DFT results

| Formula | Symmetry | Method | Remark | Highest-frequency Γ mode without LO–TO splitting [1/cm] | measured |
|---|---|---|---|---|---|
| Ca2 Mn1 O4 | I4<sub>1</sub>/acd | r2SCAN+U | without LO-TO splitting | 838 | - |
| La<sub>3</sub>Sc<sub>2</sub>Ga<sub>3</sub>O<sub>12</sub> garnet | - | r2SCANh | without LO-TO splitting | 714 | - |
| O6 Sc2 W1 | P2/c | r2SCANh | without LO-TO splitting | 877 | - |
| BaYMnH6 | F-43m | HSEsol | without LO-TO splitting | 1514 | - |
| ordered K<sub>0.5</sub>Na<sub>2.5</sub>PO<sub>4</sub> | P2<sub>1</sub> | r2SCAN | without LO-TO splitting | 1073 | - |
| Al2 Li4 Nb4 O25 Ti5 | P1 | r2SCAN | without LO-TO splitting | 1010 | - |
| Al1 Cu1 Mg2 S4 | Pmn2<sub>1</sub> | r2SCAN | without LO-TO splitting | 449 | - |
| Cs1 Cu1 S4 Ti1 Zn1 | P2 | HSEsol | without LO-TO splitting | 465 | - |
| Ca2 O16 Zr7 | P-1 | r2SCAN | without LO-TO splitting | 817 | - |
| Mg4Ta2WO12 | R-3 | r2SCAN | without LO-TO splitting | 876 | - |
| ordered Zr<sub>0.25</sub>Ti<sub>0.75</sub>O<sub>2</sub> | P2/c | HSE06 | without LO-TO splitting | 871 | - |
| Eu1 O8 P2 Sr2 | R-3m | r2SCAN+rVV10 | without LO-TO splitting | 1076 | - |
| ordered AuGa<sub>0.5</sub>Al<sub>0.5</sub>S<sub>2</sub> | P2/m | r2SCANh | without LO-TO splitting | 450 | - |
| Pb2HfO4 | Pbam | B3LYP | without LO-TO splitting | 643 | - |
| O7 Sc2 Si2 | P2<sub>1</sub>/c | r2SCAN | without LO-TO splitting | 1209 | - |
| As1 B1 O3 | Pna2<sub>1</sub> | r2SCAN | without LO-TO splitting | 1399 | - |
| O6 Sn1 Ti2 | C2/m | B3LYP | without LO-TO splitting | 779 | - |
| ordered Bi<sub>2</sub>Zr<sub>0.75</sub>Ti<sub>1.25</sub>O<sub>7</sub> | P1 | r2SCANh | without LO-TO splitting | 800 | - |
| Li5Nb5WO18 | P3 | r2SCANh | without LO-TO splitting | 986 | - |
| Li1 Mo1 Nb1 O6 | Pbcn | r2SCANh | without LO-TO splitting | 996 | - |
| Al1 Ga1 Os1 | Fdd2 | HSEsol | without LO-TO splitting | 413 | - |
| C2 Mn1 O6 Sr1 | R-3c | r2SCAN+U | without LO-TO splitting | 1431 | - |
| κ-Ga<sub>2</sub>O<sub>3</sub> | Pna2<sub>1</sub> | r2SCAN | without LO-TO splitting | 776 | Ga2O3 (orthorhombic kappa (epsilon), Pna21): highest zone-centre phonon 782.3 cm⁻¹ (film, 293 K, polarized micro-Raman) |
| F6 K5 Mn1 Nb1 O5 Zr1 | P4 | PBEsol+U | without LO-TO splitting | 859 | - |
| Hg5 S12 Zn7 | C2 | r2SCANh | without LO-TO splitting | 325 | - |
| InAlTe3 | Cc | r2SCANh | without LO-TO splitting | 341 | - |
| Ca1 O5 Ti2 | Pmmn | r2SCANh | without LO-TO splitting | 901 | - |
| La2 O9 Si3 | P6<sub>3</sub>/m | r2SCAN0 | without LO-TO splitting | 1109 | - |
| CaIn2O4 | Fd-3m | r2SCANh | without LO-TO splitting | 609 | - |
| S2 Te1 | R-3m | HSE06+D3 | without LO-TO splitting | 313 | - |
| O4 Sc1 Ta1 | C2/m | r2SCAN0 | without LO-TO splitting | 905 | - |
| Ca1 Cu2 Ge1 Sn1 Te4 | R3m | r2SCAN+rVV10 | without LO-TO splitting | 207 | - |